DFT (LDA) gives C6H28N6S6Pb2 [P-1] a V/N of 10.2 Å³/atom.
rVV10 predicts that C18H12N2O2 [P-1] has a unit cell dimension b of 6.260 Å, a lattice constant c of 13.61 Å, a crystallographic density Dx of 1.496 g/cm^3 and an average distance from each atom to its closest neighbor of 1.158 Å. Experiment gives it a = 3.817, b = 6.516, c = 13.531 Å (single crystal, 293 K, single-crystal X-ray diffraction, on the paper's own axes).
DFT-r2SCAN gives MgRuCo2C [P4/mmm] (+1.5% biaxial strain in the (001) plane) (remark: doubtful: the run may have ended in a false, metastable or unconverged electronic or spin state) a magnetic moment of 0.58 Bohr magnetons per atom.
PET-OMat-S (machine-learned potential) gives Ti3MoAl2 [P-3m1] a V/N of 16.1 Å³/atom.
HSEsol predicts that Mg2Ni10As3P [C2] (+1.5% biaxial strain in the (010) plane) has a calculated energy gap of 0.00 eV.
AM05 predicts that HfAgGe2 [P4/nmm] has a V/N of 17.4 Å³/atom.
r²SCAN+rVV10 predicts that Sb4Se4TeS [C2/m] has an a of 19.68 Å, a unit cell dimension b of 4.055 Å, a lattice constant c of 6.983 Å, a crystallographic density Dx of 5.781 g/cm^3, an average distance from each atom to its closest neighbor of 2.822 Å and a ∠(a, c) of the conventional cell of 97.09 deg.
r²SCAN+rVV10 gives SnO [I4/m] (+2.4% biaxial strain in the (100) plane, other dimensions held) a directionally averaged hole effective mass (harmonic mean) of 1.062 m_e, a strain energy of 3.429 meV atom⁻¹ and a half-trace of the in-plane stress tensor (compression negative) of 1.290 GPa.
LAK predicts that AgCu [P4/mmm] (remark: doubtful: it includes the strain energy of another functional's geometry) has an enthalpy of formation of 0.18 eV per atom.
rVV10 predicts that C5H13N3O3 [P-1] (-2% biaxial strain in the (001) plane) (remark: doubtful) has a directionally averaged hole effective mass (harmonic mean) of 6.813 m_e.
LAK predicts that Pt4NiCu5 [P4/mmm] (+2% biaxial strain in the (001) plane, other dimensions held) has a magnetic moment of 0.11 Bohr magnetons per atom.
MACE-MPA-0 (machine-learned potential) predicts that VRhCoIr [Pmmm] has a V/N of 13.1 Å³/atom.
MACE-MPA-0 (machine-learned potential) gives TlSe-type InGaTe2 [I4/mcm] (+1% uniaxial strain along [100]) a V/N of 31.5 Å³/atom.
DFT-r2SCAN gives Pd2PTe3 [P-3m1] (on the lattice of Pd2AsTe3) a compression modulus of 46 GPa.
B1WC predicts that Sn2SSeTe2 [P2] has a calculated energy gap of 1.26 eV.
RPA@PBEsol gives CrMo2C2 [R-3m] (remark: doubtful: it includes the strain energy of another functional's geometry) an enthalpy of formation of 0.01 eV per atom.
DFT-PBEsol predicts that ordered Sc0.5Ga0.5N [P3m1] (at 6 GPa) has an electron band mass of 0.22 m_e.
WC predicts that YGe2 [I41/amd] has a density of electronic states g(E) within roughly 0.2 eV on either side of the Fermi level of 0.345 states/eV per atom.
DFT-HSE06 predicts that PbSn2ZnTe4 [Pmm2] (at 0.5 GPa) has a calculated energy gap of 0.00 eV.
r²SCAN+D3(BJ) gives orthorhombic silicon disulfide [Ibam] (-1.5% biaxial strain in the (010) plane) a calculated direct band gap of 3.519 eV.
DFT-PBEsol gives SrAgO2 [P4/mmm] a density of electronic states g(E) within roughly 0.2 eV on either side of the Fermi level of 0.155 states/eV per atom, an average Fermi velocity of 8.241 10⁵ m/s, a G_VRH of 53.23 GPa, a polycrystalline Young's modulus (Hill) of 136.8 GPa, an elastic constant C11 of 280.9 GPa and an elastic constant C12 of 115.5 GPa.
DFT-HSE06 gives Be3ZnTe3S [Imm2] (Cm order with 42% unlike pairs) a calculated energy gap of 2.56 eV.
DFT-PBEsol gives Nb6ZnBi2 [P-62m] (remark: without LO-TO splitting) a maximum zone-center phonon frequency (no LO-TO splitting) of 293 1/cm.
TASK predicts that ordered Ge0.25Sn0.75 [Pmmn] has a density of electronic states g(E) within roughly 0.2 eV on either side of the Fermi level of 0.018 states/eV per atom.